PBEsol gives tetragonal Mn-Ir-Ni-Ga compound Mn$_{2}$IrNi$_{3}$Ga$_{2}$ (P$\bar{4}$m2, #115) (remark: doubtful: it relaxed to a cell whose proportions differ from the given one's by over 8%) a formation energy of -0.28 eV/atom. PBEsol gives Mn$_{2}$B$_{2}$Al MAB phase a density of 5.959 g/cm³, a mean distance to the nearest neighbour of 1.991 Å, a lattice constant a of 2.871 Å, a lattice constant b of 10.99 Å, a lattice constant c of 2.798 Å and a mean distance from the Al site to its 2 nearest neighbours of 2.260 Å. Experimentally, Mn2B2Al (Cmmm) has a = 2.921, b = 11.071, c = 2.897 Å (single crystal, 296 K, single-crystal X-ray diffraction, on the paper's own axes). SCAN+rVV10 gives SnNBr (R-3m) a volume of 18.9 Å³/atom. PBEsol+SOC predicts that AmP (R-3m) (remark: not the ground state) has a magnetic moment of 0.00 μB/atom. PBEsol gives SrZrO3 (Pnma) (+2% biaxial strain in the (100) plane) a computed smallest direct gap of 3.566 eV. r2SCAN gives scheelite HfGeO$_{4}$ (+2.4% biaxial strain in the (110) plane, other dimensions held) a median energy of the optical transitions of 9.638 eV, an energy relative to the unstrained cell of 17.41 meV/atom and a mean in-plane stress, positive in tension of 11.32 GPa. r2SCAN predicts that CrFe3 (Pmmn) has a bulk modulus of 310 GPa. SevenNet-0 (machine-learned potential) predicts that SrSO3 (P21/m) has a formation energy of -2.21 eV/atom. Experiment gives SrSO3 (phase not stated) a formation enthalpy of -1177 kJ/mol (298 K). LDA gives W4Fe5Ge (P4/mmm) a density of states within about 0.2 eV of the Fermi level of 0.981 states/eV per atom, a spin polarisation near the Fermi level of 46.61 % and a largest spin moment on one atom of 1.647 μB. PBEsol gives rhombohedral HfTiCSi (R3m, #160) a volume of 14.0 Å³/atom. vdW-DF-cx gives orthorhombic Ti-W-Al compound Ti$_{2}$WAl$_{3}$ (Cmmm, #65) (remark: doubtful: it includes the strain energy of another functional's geometry) a formation energy of -0.29 eV/atom. WC predicts that high-pressure orthorhombic FeP$_{4}$ (remark: doubtful: it includes the strain energy of another functional's geometry) has a formation energy of -0.47 eV/atom. LDA gives tetragonal Mn-Ru-In compound MnRu$_{2}$In$_{3}$ (P4/mmm, #123) a formation energy of 0.15 eV/atom. r2SCAN gives tetragonal copper silver antimonide (Cu$_{2}$AgSb) (P4/mmm, #123) a bulk modulus of 107 GPa. r2SCAN predicts that KAgPtF6 (P312) has a bulk modulus of 26 GPa. HSE06 gives cubic potassium strontium lead iodide (K$_{2}$SrPbI$_{6}$) (Fm$\bar{3}$m, #225) an electron effective mass of 0.33 m_e. HSE06 gives triclinic lithium lead manganese chloride (Li$_{2}$PbMnCl$_{6}$) (P$\bar{1}$, #2) (spins up-up-down) a largest spin moment on one atom of 4.548 μB and an energy relative to the parallel start of -0.207 meV per Mn atom. PBEsol predicts that CuInSn (P4mm) has a volume of 20.3 Å³/atom. optB86b-vdW predicts that the uranium iron phosphide UFe2P2 (P4/nmm) has a magnetic moment of 0.05 μB/atom. SevenNet-l3i5 (machine-learned potential) predicts that RuNiGe2Si2 (R-3m) has a shear modulus (Hill average) of 12.23 GPa, a Young's modulus (Hill average) of 35.68 GPa, an elastic constant C11 of 156.7 GPa, an elastic constant C12 of 134.6 GPa, an elastic constant C13 of 136.3 GPa and an elastic constant C33 of 203.3 GPa. PBEsol+DMFT predicts that orthorhombic zirconium niobium carbide (ZrNb$_{2}$C$_{2}$) (Immm, #71) has a computed band gap of 0.00 eV. r2SCAN gives tetragonal Y-Sn compound Y$_{2}$Sn (P4/nmm, #129) an elastic constant C33 of 143.1 GPa, an elastic constant C44 of 38.43 GPa, a Poisson's ratio (Hill average) of 0.231, a longitudinal speed of sound in a polycrystal of 4.473 km/s, a transverse speed of sound in a polycrystal of 2.646 km/s and an elastic Debye temperature of 283.4 K. LDA gives orthorhombic Ba$_{4}$YAsO$_{8}$ (Cmmm, #65) a computed smallest direct gap of 3.296 eV. r2SCAN+rVV10 predicts that tetragonal vanadium niobium oxide (VNbO$_{5}$) (P4/nmm, #129) has a computed smallest direct gap of 1.594 eV.